Relaxed structures from a DFT study of interstitial Pt in AlP (F-43m)

They can include metastable forms and reference structures, such as a clean host or a free molecule. Learned potentials proposed many of the starting structures, and made any amorphous part.

A periodic cell (Al27P27Pt, charge +4), relaxed in r2SCAN with forces of up to 0.13 eV/Å left:
55
Lattice="-8.2175 0 8.2175 0 8.2175 8.2175 -8.2175 8.2175 0" pbc="T T T"
Al -2.685 2.681 0.033
Al -5.516 5.519 0.027
Al -8.208 8.201 0.011
Al -8.192 5.518 2.704
Al -10.899 8.211 2.704
Al -5.516 8.209 2.704
Al -8.226 10.895 2.709
Al -5.455 2.734 2.766
Al -2.743 5.451 2.766
P -4.097 4.094 4.122
P -6.827 6.832 4.128
P -9.583 9.567 4.141
Al -8.188 2.68 5.536
Al -5.454 5.45 5.477
Al -13.732 8.21 5.538
Al -8.202 8.198 5.46
Al -2.683 8.206 5.538
Al -10.959 10.948 5.478
Al -8.224 13.733 5.538
Al -10.82 5.588 5.619
Al -5.6 10.827 5.621
P -6.828 4.103 6.854
P -4.104 6.83 6.85
P -9.511 6.885 6.928
P -6.892 9.508 6.918
P -12.296 9.568 6.854
P -9.579 12.292 6.859
Al -8.205 5.411 8.232
Al -10.978 8.199 8.236
Al -5.43 8.2 8.226
Al -13.728 10.896 8.21
Al -8.207 10.956 8.231
Al -10.899 13.733 8.213
P -6.9 6.888 9.536
P -9.518 9.507 9.546
P -9.582 4.103 9.61
P -12.311 6.832 9.611
P -15.075 9.565 9.58
P -4.115 9.571 9.609
P -12.306 12.294 9.641
P -6.835 12.294 9.602
P -9.563 15.065 9.585
Al -5.592 5.582 10.843
Al -10.817 10.827 10.837
Al -8.21 8.199 11.007
P -9.587 6.831 12.333
P -12.313 9.649 12.342
P -6.83 9.57 12.323
P -15.013 12.295 12.347
Pt -12.313 12.32 12.342
P -9.622 12.295 12.336
P -12.311 14.989 12.342
P -12.32 12.293 15.033
P -9.56 9.566 15.096
P -15.07 15.065 15.091

A periodic cell (Al27P27Pt, charge +2), relaxed in r2SCAN with forces of up to 0.11 eV/Å left:
55
Lattice="-8.2175 0 8.2175 0 8.2175 8.2175 -8.2175 8.2175 0" pbc="T T T"
Al -2.725 2.744 0.019
Al -5.476 5.449 0.097
Al -2.692 0.142 2.692
Al -0.015 2.744 2.728
Al -5.469 2.741 2.758
Al -8.203 5.475 2.759
Al -2.75 5.462 2.753
Al -5.477 8.196 2.759
P -4.119 4.105 4.122
P -6.847 6.84 4.117
P -9.561 9.608 4.135
Al -5.495 0.143 5.485
Al -8.206 2.742 5.493
Al -2.755 2.739 5.47
Al -10.867 5.449 5.487
Al -5.48 5.474 5.484
Al -0.096 5.462 5.483
Al -8.206 8.197 5.486
Al -2.755 8.197 5.481
Al -5.472 10.876 5.488
P -6.842 4.105 6.845
P -9.574 6.836 6.855
P -4.112 6.838 6.851
P -12.313 9.561 6.865
P -6.857 9.57 6.861
P -9.613 12.281 6.868
Al -5.49 2.739 8.205
Al -8.213 5.458 8.214
Al -2.751 5.478 8.207
Al -10.948 8.176 8.23
Al -5.481 8.197 8.208
Al -8.223 10.927 8.229
Al -8.266 0.145 8.267
P -9.59 4.119 9.594
P -12.325 6.838 9.606
P -6.854 6.838 9.572
P -15.041 9.608 9.619
P -9.59 9.559 9.589
P -4.134 9.61 9.562
P -12.308 12.281 9.562
P -6.865 12.284 9.618
P -9.584 15.056 9.589
Al -5.477 5.46 10.861
Al -8.227 8.18 10.948
Al -10.949 10.927 10.954
P -12.133 14.951 12.144
P -9.604 6.841 12.325
P -12.316 9.57 12.32
P -6.87 9.573 12.309
P -9.562 12.284 12.312
P -15.042 12.292 12.351
Pt -13.733 14.187 13.655
P -9.617 9.609 15.044
P -12.345 12.302 15.053
P -15.244 14.955 15.258

A periodic cell (Al27P27Pt, charge +2, net moment 2 μB), relaxed in r2SCAN with forces of up to 0.22 eV/Å left:
55
Lattice="-8.2175 0 8.2175 0 8.2175 8.2175 -8.2175 8.2175 0" pbc="T T T"
Al -0.085 0.069 0.029
Al -5.427 5.443 0.104
Al -2.717 0.069 2.66
Al -0.084 2.693 2.661
Al -5.47 2.75 2.755
Al -8.202 5.476 2.76
Al -2.747 5.463 2.756
Al -5.481 8.2 2.762
P -4.103 4.103 4.123
P -6.84 6.837 4.121
P -9.593 9.575 4.128
Al -5.479 0.132 5.482
Al -8.205 2.749 5.492
Al -2.744 2.738 5.479
Al -10.856 5.442 5.536
Al -5.477 5.462 5.485
Al -0.133 5.484 5.474
Al -8.198 8.2 5.481
Al -2.756 8.199 5.489
Al -5.434 10.864 5.526
P -6.837 4.101 6.86
P -4.11 6.83 6.85
P -9.554 6.858 6.875
P -12.288 9.579 6.891
P -6.853 9.565 6.868
P -9.577 12.295 6.877
Al -8.204 5.464 8.213
Al -2.75 5.472 8.211
Al -5.471 8.199 8.204
Al -8.191 10.935 8.247
Al -2.738 10.948 8.223
Al -13.699 10.952 8.219
Al -10.924 8.195 8.255
P -9.604 4.121 9.573
P -12.304 6.857 9.624
P -6.861 6.861 9.567
P -15.054 9.575 9.588
P -9.57 9.583 9.608
P -4.135 9.601 9.572
P -12.301 12.295 9.601
P -6.849 12.317 9.614
P -9.593 15.039 9.586
Al -5.487 5.483 10.829
Al -8.207 8.208 10.97
Al -10.931 10.936 10.987
P -9.61 6.861 12.316
P -12.31 9.565 12.324
P -6.858 9.607 12.319
P -15.061 12.16 12.333
P -9.563 12.316 12.331
P -12.176 15.064 12.358
Pt -14.088 14.064 13.312
P -9.607 9.601 15.044
P -12.324 12.331 15.073
P -15.039 15.066 15.222

A periodic cell (Al27P27Pt), relaxed in r2SCAN with forces of up to 0.18 eV/Å left:
55
Lattice="-8.2175 0 8.2175 0 8.2175 8.2175 -8.2175 8.2175 0" pbc="T T T"
Al -2.661 2.636 0.051
Al -2.73 5.464 2.733
Al -10.899 8.201 2.698
Al -5.46 8.202 2.746
Al -8.241 10.858 2.686
P -4.101 4.103 4.105
P -6.839 6.84 4.106
P -9.583 9.555 4.112
Al -5.473 0.044 5.462
Al -10.925 5.478 5.494
Al -5.472 5.468 5.479
Al -8.2 8.203 5.484
Al -2.743 8.207 5.468
Al -5.468 10.913 5.487
Al -10.945 10.95 5.47
P -6.849 4.107 6.849
P -4.104 6.843 6.846
P -12.316 9.6 6.85
P -9.576 12.324 6.839
P -9.579 6.861 6.856
P -6.848 9.588 6.851
Al -13.664 5.467 8.231
Al -8.221 5.471 8.218
Al -10.95 8.225 8.219
Al -5.476 8.21 8.209
Al -13.688 10.961 8.217
Al -8.213 10.959 8.215
Al -10.956 13.678 8.208
P -9.571 4.086 9.593
P -12.308 6.854 9.59
P -6.865 6.868 9.569
P -15.04 9.55 9.564
P -9.594 9.608 9.587
P -4.099 9.553 9.598
P -12.327 12.332 9.588
P -6.836 12.321 9.578
P -9.557 15.034 9.566
Al -5.498 5.489 10.917
Al -8.224 8.229 10.945
Al -5.466 10.95 10.948
Al -10.965 10.964 10.963
Al -8.201 13.675 10.959
P -15.208 12.32 12.205
P -9.594 6.862 12.309
P -12.324 9.58 12.325
P -6.858 9.605 12.311
P -9.589 12.33 12.324
P -12.313 15.163 12.277
Pt -13.474 13.363 13.508
Al -8.237 5.478 13.667
Al -8.219 10.962 13.689
P -9.556 9.55 15.048
P -15.046 15.069 15.046
P -12.201 12.285 15.225
Al -16.415 16.407 16.422

A periodic cell (Al27P27Pt, charge -2), relaxed in r2SCAN with forces of up to 0.13 eV/Å left:
55
Lattice="-8.2175 0 8.2175 0 8.2175 8.2175 -8.2175 8.2175 0" pbc="T T T"
Al -5.449 5.457 0.016
Al -8.168 5.479 2.728
Al -5.47 8.17 2.736
Al -8.209 10.93 2.724
P -4.108 4.114 4.114
P -6.854 6.857 4.124
P -9.577 9.573 4.094
Al -5.45 0.004 5.451
Al -8.186 2.733 5.47
Al -10.82 5.492 5.494
Al -5.48 5.482 5.489
Al -0.014 5.46 5.451
Al -8.23 8.218 5.494
Al -2.733 8.176 5.471
Al -5.508 10.777 5.517
Al -10.951 10.939 5.47
P -12.329 9.584 6.843
P -9.585 12.325 6.832
P -6.859 4.117 6.86
P -9.59 6.904 6.907
P -4.117 6.863 6.859
P -6.925 9.575 6.927
Al -5.469 2.732 8.187
Al -8.224 5.483 8.23
Al -2.725 5.478 8.174
Al -5.49 8.217 8.235
Al -2.719 10.929 8.215
Al -10.944 8.297 8.291
Al -8.297 10.95 8.298
P -12.341 12.364 9.447
P -9.571 4.086 9.577
P -12.311 6.846 9.584
P -6.905 6.904 9.6
P -15.045 9.566 9.572
P -4.09 9.57 9.579
P -6.831 12.322 9.588
P -9.56 15.055 9.563
P -9.718 9.729 9.717
Al -5.49 5.49 10.823
Al -10.944 5.465 10.948
Al -8.291 8.3 10.948
Al -10.94 16.422 10.943
Al -5.463 10.939 10.953
Al -11.297 11.3 11.299
P -9.584 6.848 12.314
P -6.84 9.587 12.329
P -15.182 12.313 12.301
P -9.447 12.368 12.342
P -12.307 15.17 12.304
P -12.357 9.451 12.355
Pt -12.808 12.745 12.818
P -9.569 9.568 15.048
P -15.037 15.034 15.041
P -12.299 12.308 15.186
Al -16.402 16.402 16.406

A periodic cell (Al27P27Pt, charge -1, net moment 1 μB), relaxed in r2SCAN:
55
Lattice="-8.2175 0 8.2175 0 8.2175 8.2175 -8.2175 8.2175 0" pbc="T T T"
Al -5.449 5.455 0.012
Al -8.177 5.475 2.736
Al -2.73 5.462 2.736
Al -5.474 8.173 2.739
Al -8.208 10.911 2.706
P -4.109 4.108 4.113
P -6.856 6.856 4.129
P -9.581 9.574 4.09
Al -8.189 2.735 5.483
Al -10.808 5.516 5.534
Al -5.48 5.478 5.487
Al -0.008 5.458 5.452
Al -13.676 8.216 5.459
Al -8.228 8.229 5.49
Al -2.738 8.176 5.478
Al -5.517 10.792 5.525
Al -10.951 10.94 5.468
P -12.331 9.59 6.841
P -9.589 12.324 6.833
P -6.86 4.127 6.863
P -9.579 6.923 6.921
P -4.126 6.859 6.862
P -6.922 9.585 6.924
Al -5.479 2.732 8.191
Al -8.233 5.481 8.236
Al -2.733 5.475 8.182
Al -5.486 8.231 8.234
Al -2.699 10.908 8.214
Al -10.963 8.295 8.291
Al -8.29 10.969 8.293
P -12.359 12.367 9.485
P -9.58 4.083 9.585
P -12.314 6.841 9.59
P -6.921 6.924 9.58
P -15.044 9.554 9.565
P -4.085 9.575 9.586
P -6.831 12.322 9.592
P -9.557 15.044 9.56
P -9.712 9.724 9.712
Al -5.53 5.52 10.811
Al -10.924 16.411 10.928
Al -8.289 8.296 10.965
Al -5.464 10.94 10.956
Al -11.187 11.189 11.188
P -9.588 6.845 12.318
P -6.841 9.591 12.334
P -15.166 12.312 12.276
P -12.306 15.155 12.296
P -12.358 9.484 12.358
P -9.484 12.366 12.358
Pt -12.838 12.812 12.847
P -9.561 9.554 15.046
P -15.034 15.026 15.038
P -12.276 12.303 15.172
Al -16.399 16.391 16.403

A periodic cell (Al27P27Pt, charge +1, net moment 1 μB), relaxed in r2SCAN with forces of up to 0.17 eV/Å left:
55
Lattice="-8.2175 0 8.2175 0 8.2175 8.2175 -8.2175 8.2175 0" pbc="T T T"
Al -2.661 2.677 0.031
Al -5.507 5.507 0.072
Al -2.661 0.023 2.662
Al -5.471 2.742 2.738
Al -8.2 5.472 2.74
Al -2.741 5.47 2.744
Al -5.479 8.191 2.742
P -4.095 4.097 4.102
P -6.839 6.831 4.115
P -9.573 9.586 4.104
Al -10.814 5.55 5.403
Al -5.495 0.081 5.492
Al -8.204 2.737 5.483
Al -5.466 5.454 5.475
Al -0.063 5.5 5.5
Al -8.212 8.196 5.466
Al -2.742 8.194 5.486
Al -5.506 10.785 5.46
Al -10.947 10.959 5.477
P -6.842 4.106 6.849
P -4.112 6.833 6.848
P -9.577 6.86 6.877
P -6.874 9.549 6.882
P -12.314 9.609 6.854
P -9.595 12.325 6.859
Al -5.478 2.734 8.21
Al -8.208 5.459 8.214
Al -2.741 5.47 8.209
Al -10.968 8.229 8.229
Al -5.466 8.193 8.222
Al -8.23 10.959 8.229
P -9.584 4.107 9.586
P -12.314 6.856 9.6
P -6.876 6.86 9.582
P -15.05 9.569 9.574
P -9.598 9.599 9.594
P -4.101 9.585 9.581
P -12.323 12.319 9.571
P -6.857 12.32 9.598
P -9.566 15.045 9.569
Al -5.441 5.518 10.843
Al -8.23 2.689 10.885
Al -8.233 8.23 10.965
Al -10.969 10.959 10.967
P -9.6 6.857 12.319
P -12.315 9.547 12.315
P -6.858 9.61 12.313
P -15.2 12.285 12.345
P -9.562 12.316 12.315
P -12.315 15.206 12.304
Pt -13.189 13.18 13.265
P -9.57 9.572 15.053
P -15.06 15.076 15.06
P -12.356 12.269 15.232
Al -16.425 16.426 16.426

A periodic cell (Al27P27Pt, charge +3, net moment 1 μB), relaxed in r2SCAN with forces of up to 0.16 eV/Å left:
55
Lattice="-8.2175 0 8.2175 0 8.2175 8.2175 -8.2175 8.2175 0" pbc="T T T"
Al -0.078 0.1 0.041
Al -2.722 2.728 0.021
Al -5.419 5.421 0.117
Al -2.7 0.102 2.661
Al -0.069 2.715 2.671
Al -5.467 2.752 2.753
Al -8.194 5.473 2.767
Al -2.757 5.459 2.755
Al -5.475 8.192 2.765
P -4.111 4.101 4.124
P -6.84 6.839 4.12
P -9.575 9.582 4.14
Al -5.495 0.15 5.459
Al -2.756 2.738 5.469
Al -8.208 2.751 5.493
Al -10.845 5.423 5.544
Al -5.48 5.468 5.482
Al -0.177 5.531 5.505
Al -8.194 8.192 5.487
Al -2.758 8.199 5.491
Al -5.404 10.844 5.56
P -4.111 6.831 6.848
P -6.837 4.1 6.851
P -9.56 6.854 6.875
P -12.304 9.564 6.877
P -6.856 9.559 6.872
P -9.588 12.28 6.876
Al -5.491 2.738 8.207
Al -8.205 5.46 8.204
Al -2.754 5.484 8.207
Al -10.931 8.195 8.249
Al -5.469 8.198 8.202
Al -8.192 10.934 8.247
P -9.595 4.127 9.582
P -12.305 6.852 9.617
P -6.875 6.868 9.557
P -15.04 9.581 9.603
P -9.582 9.585 9.6
P -4.135 9.596 9.572
P -12.304 12.283 9.592
P -6.854 12.307 9.618
P -9.587 15.031 9.591
Al -5.45 5.539 10.785
Al -8.22 8.215 10.96
Al -10.934 10.937 10.99
P -9.622 6.866 12.303
P -12.309 9.56 12.323
P -6.87 9.608 12.307
P -9.561 12.309 12.325
P -12.173 15.025 12.346
P -15.022 12.158 12.382
Pt -14.113 14.081 13.283
P -9.605 9.597 15.042
P -12.309 12.317 15.088
P -15.054 15.018 15.222

A periodic cell (Al27P27Pt, charge +2), relaxed in r2SCAN with forces of up to 0.19 eV/Å left:
55
Lattice="-8.2175 0 8.2175 0 8.2175 8.2175 -8.2175 8.2175 0" pbc="T T T"
Al -2.736 2.708 0.045
Al -5.489 5.495 0.019
Al -5.465 2.714 2.774
Al -2.728 5.483 2.777
Al -8.222 10.968 2.77
P -6.68 6.781 4.031
P -4.087 4.087 4.114
P -9.617 9.598 4.107
Pt -8.588 5.927 5.153
Al -8.177 2.655 5.549
Al -5.402 5.435 5.518
Al -13.713 8.209 5.506
Al -2.731 8.204 5.504
Al -8.228 8.339 5.452
Al -10.953 10.971 5.503
Al -5.503 10.95 5.491
Al -8.224 13.695 5.503
P -12.354 9.616 6.846
P -6.854 4.114 6.873
P -4.101 6.844 6.872
P -6.853 9.549 6.874
P -9.585 12.323 6.866
P -9.704 6.763 7.055
Al -5.476 8.182 8.248
Al -13.695 10.968 8.246
Al -8.231 10.953 8.22
Al -10.956 13.686 8.224
Al -8.218 16.423 8.228
Al -8.206 5.43 8.327
Al -11.003 8.355 8.27
P -9.611 4.082 9.636
P -12.329 6.849 9.613
P -6.853 6.845 9.623
P -15.096 9.614 9.585
P -9.571 9.612 9.635
P -4.122 9.563 9.609
P -12.338 12.346 9.602
P -6.829 12.275 9.589
P -9.609 15.076 9.579
Al -8.171 13.748 10.833
Al -13.661 8.36 10.928
Al -10.994 10.969 10.937
Al -8.221 8.204 10.993
Al -13.721 13.682 10.984
Al -10.969 16.415 10.976
P -6.841 9.571 12.343
P -12.369 15.073 12.332
P -9.587 6.85 12.355
P -12.301 9.616 12.368
P -9.559 12.23 12.389
P -15.079 12.321 12.359
Al -11.118 13.737 13.763
P -9.599 9.569 15.103
P -12.358 12.27 15.119
P -15.07 15.062 15.087

A periodic cell (Al27P27Pt, charge +2), relaxed in r2SCAN with forces of up to 0.18 eV/Å left:
55
Lattice="-8.2175 0 8.2175 0 8.2175 8.2175 -8.2175 8.2175 0" pbc="T T T"
Al -8.183 5.481 2.734
P -4.129 4.141 4.039
P -6.823 6.859 4.093
P -9.583 9.537 4.083
Al -2.639 2.871 5.271
Al -5.46 5.486 5.461
Al -8.188 8.204 5.473
P -6.879 4.139 6.796
P -9.557 6.81 6.799
P -4.102 6.864 6.816
P -12.254 9.266 6.791
P -6.83 9.584 6.821
P -9.502 12.337 6.873
Pt -11.517 11.151 7.661
Al -8.234 5.461 8.196
Al -2.724 5.599 8.209
Al -5.47 8.221 8.188
Al -8.141 10.93 8.231
Al -5.662 2.909 8.327
Al -10.86 8.085 8.271
P -6.864 6.854 9.536
P -9.592 4.092 9.555
P -12.335 6.827 9.58
P -15.059 9.563 9.575
P -9.564 9.575 9.572
P -4.106 9.578 9.556
P -6.826 12.338 9.576
P -9.541 15.081 9.582
P -12.25 12.371 9.655
Al -8.239 2.732 10.924
Al -10.947 5.471 10.911
Al -5.558 5.532 10.946
Al -8.205 8.206 10.941
Al -2.75 8.209 10.909
Al -5.464 10.948 10.909
Al -13.665 8.217 10.952
Al -10.903 10.934 10.998
P -9.606 6.857 12.289
P -12.317 9.595 12.31
P -6.853 9.604 12.279
P -15.085 12.297 12.302
P -9.553 12.336 12.313
P -12.314 15.033 12.278
Al -8.205 5.549 13.625
Al -5.564 8.152 13.562
Al -10.951 8.234 13.674
Al -8.223 10.946 13.675
Al -13.681 10.953 13.681
Al -10.954 13.668 13.675
P -9.581 9.589 15.039
P -12.32 12.32 15.041
P -15.061 15.057 15.054
Al -8.218 8.232 16.397
Al -10.959 10.943 16.404
Al -13.675 13.678 16.408

A periodic cell (Al27P27Pt, charge +2, net moment 2 μB), relaxed in r2SCAN with forces of up to 0.20 eV/Å left:
55
Lattice="-8.2175 0 8.2175 0 8.2175 8.2175 -8.2175 8.2175 0" pbc="T T T"
Al -8.185 5.463 2.738
P -4.121 4.123 4.054
P -6.829 6.848 4.091
P -9.561 9.559 4.083
Al -2.751 2.741 5.314
Al -5.467 5.472 5.454
Al -8.191 8.2 5.469
P -6.869 4.124 6.8
P -9.569 6.828 6.807
P -4.119 6.871 6.805
P -12.313 9.423 6.813
P -6.824 9.578 6.815
P -9.442 12.324 6.845
Pt -11.364 11.336 7.801
Al -5.614 2.74 8.167
Al -8.232 5.463 8.19
Al -2.734 5.616 8.18
Al -10.909 8.126 8.229
Al -5.468 8.228 8.195
Al -8.119 10.92 8.238
P -6.867 6.861 9.531
P -9.587 4.096 9.553
P -12.331 6.828 9.568
P -15.058 9.56 9.577
P -9.58 9.588 9.559
P -4.097 9.583 9.559
P -6.818 12.335 9.581
P -9.55 15.065 9.593
P -12.29 12.333 9.716
Al -8.227 2.739 10.914
Al -10.95 5.462 10.907
Al -5.56 5.548 10.95
Al -13.67 8.199 10.944
Al -8.213 8.21 10.929
Al -2.746 8.218 10.923
Al -5.464 10.943 10.917
Al -10.899 10.918 11.025
P -9.611 6.86 12.275
P -12.325 9.575 12.313
P -6.863 9.602 12.279
P -15.069 12.302 12.291
P -9.559 12.336 12.325
P -12.314 15.054 12.295
Al -8.196 5.544 13.583
Al -5.562 8.172 13.585
Al -10.947 8.227 13.673
Al -8.225 10.943 13.678
Al -13.679 10.951 13.677
Al -10.955 13.677 13.681
P -9.583 9.583 15.044
P -12.322 12.318 15.037
P -15.069 15.05 15.046
Al -8.22 8.216 16.395
Al -10.956 10.949 16.403
Al -13.678 13.677 16.404

A periodic cell (Al27P27Pt, charge +1, net moment 1 μB), relaxed in r2SCAN with forces of up to 0.25 eV/Å left:
55
Lattice="-8.2175 0 8.2175 0 8.2175 8.2175 -8.2175 8.2175 0" pbc="T T T"
Al -2.745 5.429 2.708
Al -5.483 8.164 2.708
Al -8.21 10.899 2.743
P -4.102 4.054 4.101
P -6.862 6.825 4.076
P -9.579 9.549 4.117
Al -5.367 5.567 5.34
Al -8.212 8.173 5.484
Al -10.947 10.91 5.484
Al -5.482 10.921 5.471
Al -8.218 13.66 5.469
P -9.619 6.816 6.821
P -12.322 9.536 6.826
P -6.852 9.558 6.837
P -9.582 12.289 6.835
P -6.975 3.812 6.888
P -3.984 6.898 6.881
Pt -5.877 5.617 7.719
Al -8.331 5.48 8.241
Al -10.974 8.169 8.201
Al -5.467 8.256 8.218
Al -13.675 10.835 8.242
Al -8.216 10.925 8.206
Al -2.754 10.905 8.198
Al -5.485 13.648 8.196
Al -10.9 13.651 8.232
Al -8.219 16.386 8.194
P -9.596 4.033 9.584
P -12.333 6.796 9.566
P -15.082 9.52 9.591
P -9.607 9.558 9.554
P -4.095 9.559 9.611
P -12.339 12.299 9.57
P -6.85 12.291 9.574
P -9.572 15.043 9.595
P -6.826 6.832 9.659
Al -8.255 8.222 10.937
Al -10.969 10.914 10.928
Al -5.489 10.925 10.94
Al -8.214 13.651 10.934
Al -13.684 13.641 11.004
Al -10.944 16.396 10.968
P -9.587 6.795 12.284
P -6.848 9.538 12.294
P -12.351 9.561 12.286
P -15.078 12.279 12.328
P -9.617 12.297 12.282
P -12.32 15.036 12.327
Al -10.935 8.227 13.592
Al -8.311 10.855 13.578
Al -10.973 13.646 13.682
Al -13.704 16.39 13.686
P -9.611 9.532 15.043
P -15.068 15.027 15.049
P -12.328 12.281 15.054

A periodic cell (Al27P27Pt, charge +1, net moment 1 μB), relaxed in r2SCAN with forces of up to 0.14 eV/Å left:
55
Lattice="-8.2175 0 8.2175 0 8.2175 8.2175 -8.2175 8.2175 0" pbc="T T T"
Al -8.187 8.198 0.035
Al -5.342 2.87 2.595
Al -8.188 5.469 2.772
Al -10.925 8.208 2.778
Al -5.468 8.218 2.758
P -6.834 6.858 4.127
P -9.564 9.592 4.125
P -3.994 4.188 4.196
Pt -5.935 2.905 4.931
Al -5.444 5.571 5.518
Al -13.646 8.112 5.548
Al -8.201 8.223 5.491
Al -2.73 8.206 5.476
Al -10.892 10.941 5.529
Al -5.466 10.949 5.486
Al -8.205 13.677 5.485
Al -8.328 2.817 5.56
P -9.587 6.851 6.836
P -6.786 4.146 6.933
P -4.066 6.872 6.902
P -12.311 9.574 6.869
P -6.831 9.585 6.858
P -9.562 12.333 6.887
Al -8.243 5.506 8.221
Al -10.944 8.2 8.228
Al -5.476 8.222 8.231
Al -8.196 10.943 8.219
Al -2.727 10.937 8.21
Al -5.468 13.676 8.209
Al -13.66 10.942 8.283
Al -10.927 13.696 8.258
P -9.577 4.086 9.575
P -6.832 6.821 9.581
P -12.343 6.851 9.578
P -15.054 9.584 9.612
P -9.598 9.599 9.576
P -4.074 9.559 9.601
P -12.3 12.331 9.616
P -6.85 12.344 9.567
P -9.559 15.063 9.625
Al -10.944 5.5 10.892
Al -8.305 8.141 10.868
Al -10.959 10.942 10.977
Al -16.418 10.958 10.973
Al -13.685 13.682 10.976
P -9.603 6.807 12.326
P -12.317 9.578 12.342
P -15.052 12.323 12.338
P -9.606 12.338 12.323
P -12.299 15.045 12.33
P -6.945 9.268 12.398
Al -10.956 13.683 13.704
P -9.571 9.544 15.087
P -12.311 12.311 15.072
P -15.069 15.028 15.102

A periodic cell (Al27P27Pt), relaxed in r2SCAN with forces of up to 0.25 eV/Å left:
55
Lattice="-8.2175 0 8.2175 0 8.2175 8.2175 -8.2175 8.2175 0" pbc="T T T"
Al -8.24 8.218 0.026
Al -2.688 2.668 0.054
Al -5.479 2.745 2.736
Al -0.045 2.673 2.697
Al -8.214 5.471 2.748
Al -2.741 5.48 2.742
Al -10.936 8.217 2.724
Al -5.474 8.214 2.753
P -4.106 4.109 4.109
P -6.847 6.846 4.116
P -9.595 9.571 4.115
Al -5.483 0.04 5.48
Al -8.225 2.743 5.48
Al -10.954 5.48 5.499
Al -5.478 5.47 5.483
Al -8.209 8.216 5.488
Al -2.75 8.215 5.476
Al -10.95 10.961 5.482
P -4.112 6.847 6.85
P -9.576 12.335 6.846
P -6.854 4.109 6.853
P -9.587 6.862 6.857
P -12.319 9.603 6.858
P -6.849 9.601 6.85
Al -5.482 2.742 8.225
Al -13.678 5.481 8.23
Al -8.222 5.478 8.219
Al -10.952 8.228 8.225
Al -5.484 8.218 8.211
Al -8.215 10.964 8.219
Al -10.96 13.688 8.215
P -9.588 4.104 9.592
P -12.318 6.864 9.593
P -6.861 6.864 9.579
P -15.063 9.569 9.583
P -9.59 9.607 9.59
P -4.112 9.571 9.6
P -12.332 12.333 9.596
P -6.846 12.336 9.582
P -9.588 15.052 9.591
Al -5.498 5.483 10.944
Al -8.225 8.228 10.952
Al -10.962 10.964 10.963
P -15.161 12.289 12.227
P -9.594 6.864 12.318
P -12.329 9.6 12.33
P -6.859 9.605 12.317
P -9.598 12.335 12.334
P -12.312 15.13 12.297
Al -8.227 5.483 13.679
Al -13.696 10.965 13.7
Pt -13.699 13.566 13.722
P -9.579 9.569 15.065
P -15.095 15.138 15.092
P -12.227 12.275 15.172

A periodic cell (Al27P27Pt), relaxed in r2SCAN with forces of up to 0.16 eV/Å left:
55
Lattice="-8.2175 0 8.2175 0 8.2175 8.2175 -8.2175 8.2175 0" pbc="T T T"
P -4.13 4.128 4.062
P -6.857 6.872 4.066
P -9.593 9.6 4.078
Al -2.762 2.749 5.424
Al -5.493 5.495 5.431
Al -8.225 8.228 5.444
P -12.418 9.564 6.715
P -6.857 4.125 6.796
P -9.586 6.865 6.817
P -4.132 6.88 6.793
P -6.868 9.601 6.816
P -9.596 12.401 6.776
Al -5.49 2.75 8.162
Al -8.224 5.478 8.175
Al -2.754 5.535 8.17
Al -10.942 8.225 8.197
Al -5.492 8.232 8.182
Pt -10.902 10.775 8.234
Al -8.223 10.958 8.202
P -6.827 6.821 9.546
P -15.058 9.599 9.544
P -9.588 4.113 9.551
P -12.323 6.866 9.553
P -4.117 9.597 9.552
P -6.857 12.345 9.555
P -12.356 12.398 9.554
P -9.589 15.087 9.555
P -9.457 9.524 9.69
Al -8.221 2.736 10.916
Al -10.964 5.478 10.915
Al -13.696 8.228 10.916
Al -2.745 8.23 10.923
Al -10.94 10.955 10.925
Al -5.491 10.961 10.918
Al -8.223 13.712 10.921
Al -5.49 5.478 10.955
Al -8.144 8.119 10.995
P -9.594 6.821 12.313
P -12.327 9.598 12.278
P -6.842 9.585 12.301
P -15.06 12.307 12.296
P -9.587 12.344 12.288
P -12.312 15.053 12.289
Al -8.186 5.477 13.648
Al -5.521 8.148 13.624
Al -10.958 8.228 13.651
Al -13.689 10.947 13.671
Al -8.223 10.962 13.653
Al -10.946 13.696 13.675
P -9.588 9.594 15.025
P -12.326 12.33 15.034
P -15.072 15.05 15.048
Al -8.218 8.228 16.399
Al -10.957 10.957 16.4
Al -13.685 13.695 16.414

A periodic cell (Al27P27Pt, charge +2), relaxed in r2SCAN with forces of up to 0.11 eV/Å left:
55
Lattice="-8.2175 0 8.2175 0 8.2175 8.2175 -8.2175 8.2175 0" pbc="T T T"
Al -5.445 2.729 2.716
Al -2.681 5.412 2.767
Al -5.649 8.275 2.764
P -4.102 4.105 4.094
P -6.87 6.792 4.11
P -9.575 9.59 4.087
Al -2.721 2.743 5.436
Al -8.216 8.233 5.448
Al -5.456 5.456 5.476
Al -2.702 8.166 5.55
P -6.839 4.095 6.824
P -9.563 6.802 6.8
P -12.326 9.612 6.786
P -6.837 9.593 6.826
P -9.594 12.354 6.807
P -4.111 6.822 6.856
Al -10.883 8.288 8.031
Al -8.163 11.095 8.149
Al -10.94 2.732 8.209
Al -5.466 2.73 8.189
Al -8.188 5.463 8.202
Al -2.718 5.495 8.207
Al -5.451 8.222 8.207
P -6.807 6.828 9.547
P -9.391 9.517 9.475
P -15.099 9.617 9.546
P -12.344 12.354 9.542
P -9.566 4.11 9.555
P -12.287 6.76 9.607
P -4.093 9.591 9.561
P -6.807 12.356 9.587
P -9.582 15.078 9.568
Pt -11.352 8.712 10.544
Al -8.228 2.746 10.939
Al -5.463 5.497 10.944
Al -2.726 8.227 10.932
Al -10.963 11.104 10.894
Al -8.234 13.694 10.916
Al -8.11 8.17 10.96
P -9.568 6.856 12.312
P -6.819 9.595 12.303
P -9.576 12.296 12.31
P -15.076 12.355 12.287
P -12.308 15.076 12.295
P -12.429 9.495 12.493
Al -10.964 13.697 13.647
Al -8.197 5.494 13.686
Al -5.461 8.216 13.656
Al -8.195 10.928 13.681
Al -13.723 11.095 13.707
P -15.057 15.097 15.038
P -9.576 9.594 15.054
P -12.296 12.358 15.071
Al -8.222 8.219 16.413
Al -13.721 13.712 16.374
